Simulation summary

compound; space group; case; theory; remark; result; observed
YScPt2Ag2; Pm; -; DFT (PBEsol); -; "density of states within about 0.4 eV of the Fermi energy 0.501 states/eV per atom; mixing energy relative to YPtAg and ScPtAg in the Cmcm structure 19.82 meV atom⁻¹"; -
ordered Hf₀.₅Zr₀.₅S₀.₇₅Se₁.₂₅; P1; -; HSE06+D3(BJ); -; "computed largest energy gap near the Fermi level 0.793 eV; computed gap between the highest occupied and lowest unoccupied levels 0.793 eV"; -
Ca2Au3InAl4; P-4m2; Cd substituting for In, 1 in 4; HSE06 hybrid DFT; -; density of states within about 0.4 eV of the Fermi energy 0.348 states/eV per atom; -
ScNb₂B₆; P6/mmm; -; r²SCAN+D3(BJ); -; average volume per atom 9.2 A^3/atom; -
La₆SbTe₃S₂; C2/m; (010) facet, 19.6-Å-thick slab; BEEF-vdW; -; density of states within about 0.2 eV of the Fermi energy 0.786 states/eV per atom; -
Zr2Zn3Ga3; Pmmm; Tl substituting for Ga (next to 2 Ga, 6 Zn and 4 Zr), 1 in 12; WC; doubtful: it includes the strain energy of another functional's geometry; substitution energy 1.33 eV; -
TaWS₄; R3m; -; rVV10; -; density of states within about 0.4 eV of the Fermi energy 0.357 states/eV per atom; -
Cr₂HfVN₄; R3m; (112̄0) facet, 4.5-Å-thick slab; r2SCAN meta-GGA; doubtful; conduction band minimum below the vacuum level 3.81 eV; -
Ru₄Ni₃; C2/m; (001) facet, 7.6-Å-thick slab; HSE06 hybrid DFT; -; E_vac − EF 4.88 eV; -
Fr₂AgAuCl₆; I4/mmm; -; PET-MAD-S 1.6 (machine-learned potential); -; average volume per atom 28.6 A^3/atom; -
Ti2TaSn; P4/mmm; (110) surface, 4.8 Å film; WC; -; density of states within about 0.2 eV of the Fermi energy 1.639 states/eV per atom; -
Hg₂ZnSTe₂; I4̄m2; -; HSE06 hybrid DFT; -; "computed largest energy gap near the Fermi level 0.539 eV; computed gap between the highest occupied and lowest unoccupied levels 0.539 eV"; -
M-GdTaO₄; -; substitutional Lu impurity at the Gd site (Lu_Gd), 1-in-4 replacement; HISS; -; "computed largest energy gap near the Fermi level 6.399 eV; computed gap between the highest occupied and lowest unoccupied levels 6.399 eV; net spin magnetisation per cell 21 μB; largest atomic spin magnetic moment 6.933 μB"; -
BaI2; P31m; Se substituting for I (4-fold site), 1 in 18; DFT (PBEsol); -; "net spin magnetisation per cell 1 μB; largest atomic spin magnetic moment 0.264 μB"; -
Ag₂ZnGeSe₄; I4̄; substitutional Cl impurity at the Se site (Cl_Se), 1-in-16 replacement; r2SCAN meta-GGA; -; "net spin magnetisation per cell 1 μB; largest atomic spin magnetic moment 0.214 μB"; -
AgGaP₂Se₆; C2; -; r²SCAN+D3(BJ); -; "E_onset (α = 10 μm⁻¹) 2.288 eV; optical reflectivity at a wavelength of 589 nm 31.29 %; n at 589 nm 3.508; imaginary part of the refractive index at 589 nm 0.314; n at 193 nm 2.502; imaginary part of the refractive index at 193 nm 1.855"; -
Ca2SCl2; R-3m; -; MACE-MPA-0+D3(BJ) (machine-learned potential); -; "Voigt–Reuss–Hill shear modulus 12.20 GPa; VRH-averaged elastic modulus E 31.39 GPa; C11 61.95 GPa; C12 16.62 GPa; C13 12.85 GPa; C33 28.23 GPa"; -
half-Heusler ZrRuSb; -; (110) facet, 15.5-Å-thick slab; r2SCAN meta-GGA; -; γ_surf 1.45 J m⁻²; -
Ca2B2SiO7; P-421m; -; r2SCAN meta-GGA; -; computed min. direct gap 6.752 eV; -
ordered Ta₀.₅Nb₀.₅Ge₂; C2/m; -; r²SCAN+SOC; -; density of states within about 0.4 eV of the Fermi energy 0.281 states/eV per atom; -
MgZn2O3; P-3m1; (11-20) surface, 7.5 Å film; r2SCAN meta-GGA; -; computed band gap Eg 0.94 eV; MgZn2O3 (alloy, P63mc): band gap 3.99 eV (film, optical transmission)
orthorhombic BeSiN₂; -; (010) facet, 11.5-Å-thick slab; DFT (PBEsol); -; computed min. direct gap 3.480 eV; -
VF₃; Pnma; -; HSE06 hybrid DFT; -; largest atomic spin magnetic moment 1.654 μB; -
ordered Hf₀.₅Ti₀.₅V₄Si₃; C2; neutral vanadium monovacancy (v_V), supercell size: 32 atoms; r2SCAN meta-GGA; -; "average outward displacement of the defect's nearest neighbors 0.022 angstrom; maximum atomic displacement in the host lattice 0.175 angstrom"; -